## monoclinic tungsten molybdenum telluride (WMoTe₄) (Cm, No. 8)
PBE0@PBE results
calculated bandgap energy: 1.67 eV

## trigonal gallium aluminum nitride (Ga₂AlN₃) (P3m1, No. 156), (112̄0) facet, 6.3 Å thin film
LDA results
calculated bandgap energy: 1.97 eV
experimental value: Ga2AlN3 (alloy, P63mc): band gap 4.09 eV (film, photoluminescence peak)

## trigonal potassium sodium niobium oxide (K₂NaNb₃O₉) (P3m1, No. 156), neutral O monovacancy (site 3 of 3), simulation box of 30 atoms
GGA-PBE results
greatest distance moved by any host atom: 0.352 Å

## monoclinic Nb₃AsP₂ (Cm, No. 8)
GGA-PBEsol results
mean separation ⟨d⟩ between niobium and its 6 closest neighbors: 2.551 Å

## monoclinic AlGa₂B₃N₆(010) surface (Cm, No. 8), 8.6 Å thin film
HSE03 results
remark: doubtful: the cells may differ in a second way, such as a distortion that only some of them made, so their differences needn't come from the stated change
E_vac − E_VBM: 5.87 eV

## α-NaHg(001) surface, 8.0 Å thin film
GGA-PBE results
surface energy: 0.27 J/m²

## Sb2Te3 (R-3m), sheet, 1 layer
PBE+D3(BJ) results
E_vac − E_VBM: 4.89 eV

## Pt3In5Al (P3m1), neutral Al vacancy, 36-atom cell, from the pure elements
GGA-PBEsol results
remark: doubtful
defect formation enthalpy ΔHf: 1.99 eV

## monoclinic copper indium aluminum oxide (Cu₂InAlO₄) (C2/m, No. 12)
SevenNet-l3i5+D3(BJ) (machine-learned potential) results
volume: 11.9 A^3/atom

## monoclinic yttrium scandium aluminum nitride (Y₂ScAlN₄) (Cm, No. 8)
GGA-PBE results
B0: 111 GPa

## trigonal intermetallic Pt₂CuAl₆ (P3̄m1, No. 164), neutral Cu monovacancy, simulation box of 36 atoms
LAK results
remark: doubtful
density of states N(E) averaged over approximately EF ± 0.4 eV: 0.315 states/eV per atom

## tetragonal intermetallic AgNiIn (I4mm, No. 107)
PET-OMat-S (machine-learned potential) results
volume: 16.6 A^3/atom